| formula | symmetry | case | theory | remark | result | experiment |
|---|---|---|---|---|---|---|
| Tb$_{2}$Ni$_{12}$P$_{7}$ | P$\bar{6}$, hexagonal | - | PBE | - | lattice parameter a 9.028 angstrom; c lattice constant 3.693 angstrom | - |
| t-selenium | - | -2.25% strain applied along the [11$\bar{2}$0] axis | r²SCAN+D3(BJ) | doubtful | lattice parameter a 4.326 angstrom | unstrained Se (P3121): a = 4.364 Å (300 K) |
| InGa$_{2}$N$_{3}$ | Cm, monoclinic | -2% (001) biaxial strain | PBEsol | - | lattice parameter a 11.94 angstrom; b lattice parameter 3.224 angstrom; c lattice constant 7.988 angstrom; crystal density 6.630 g/cm³; mean nearest-neighbour (NN) spacing 1.958 angstrom; shortest In–neighbor distance in the first coordination shell 2.072 angstrom | - |
| WSiC2 | Pm | - | PBE | - | lattice parameter a 5.692 angstrom; b lattice parameter 3.146 angstrom; c lattice constant 13.18 angstrom; crystal density 8.304 g/cm³; mean nearest-neighbour (NN) spacing 1.916 angstrom; angle β between the conventional lattice vectors a and c 91.81 degrees | - |
| SnGeO$_{2}$ | P4/nmm, tetragonal | - | r²SCAN+rVV10 | - | lattice parameter a 3.682 angstrom; c lattice constant 9.070 angstrom; crystal density 6.033 g/cm³; mean nearest-neighbour (NN) spacing 2.139 angstrom | - |
| strontium stannate | P4/mbm, tetragonal | +1.6% (001) biaxial strain | PBE | - | lattice parameter a 5.837 angstrom; c lattice constant 4.137 angstrom; crystal density 5.993 g/cm³; mean nearest-neighbour (NN) spacing 2.198 angstrom; shortest Sr–neighbor distance in the first coordination shell 2.645 angstrom; longest center-to-vertex distance in the Sr coordination polyhedron 2.918 angstrom | unstrained SrSnO3 (perovskite, Pnma): density 6.434 g/cm³ (from unit-cell volume) |
| CuHfTiSb$_{3}$ | Pmm2, orthorhombic | - | PBEsol | - | lattice parameter a 3.760 angstrom; b lattice parameter 3.847 angstrom; c lattice constant 8.332 angstrom; crystal density 9.027 g/cm³; mean nearest-neighbour (NN) spacing 2.802 angstrom | - |
| CuInSSe | Pmm2, orthorhombic | -1.5% strain applied along the [100] axis | PBEsol | - | lattice parameter a 3.932 angstrom; b lattice parameter 4.006 angstrom; c lattice constant 5.663 angstrom; crystal density 5.387 g/cm³; mean nearest-neighbour (NN) spacing 2.367 angstrom; shortest Se–neighbor distance in the first coordination shell 2.411 angstrom | - |
| fluorite-type cobalt disilicide | Fm$\bar{3}$m, cubic | - | PBE | - | lattice parameter a 5.360 angstrom; crystal density 4.965 g/cm³; mean nearest-neighbour (NN) spacing 2.321 angstrom; shortest distance between cobalt and a neighbouring atom 2.321 angstrom | a = 5.356 Å (CaF2 structure, 298 K), density 4.95 g/cm³ (cubic) |
| zinc chloride | R$\bar{3}$m, rhombohedral | - | PBE+D3(BJ) | - | lattice parameter a 3.554 angstrom; c lattice constant 17.48 angstrom; crystal density 3.550 g/cm³; mean nearest-neighbour (NN) spacing 2.469 angstrom; shortest Zn–neighbor distance in the first coordination shell 2.469 angstrom; longest center-to-vertex distance in the Zn coordination polyhedron 2.469 angstrom | ZnCl2 (phase not stated): density 2.91 g/cm³ |
| Y$_{2}$Mn$_{2}$O$_{7}$ | Fd$\bar{3}$m, cubic | - | PBEsol | - | lattice parameter a 9.856 angstrom; crystal density 5.546 g/cm³; mean nearest-neighbour (NN) spacing 1.967 angstrom; shortest O–neighbor distance in the first coordination shell 1.905 angstrom; longest center-to-vertex distance in the O coordination polyhedron 2.134 angstrom | a = 9.901 Å (powder) |
| La$_{2}$ScInO$_{6}$ | P2$_{1}$/c, monoclinic | +1.2% (001) biaxial strain | PBEsol | - | lattice parameter a 5.736 angstrom; b lattice parameter 5.924 angstrom; c lattice constant 9.867 angstrom; crystal density 6.489 g/cm³; mean nearest-neighbour (NN) spacing 2.163 angstrom; shortest In–neighbor distance in the first coordination shell 2.157 angstrom | - |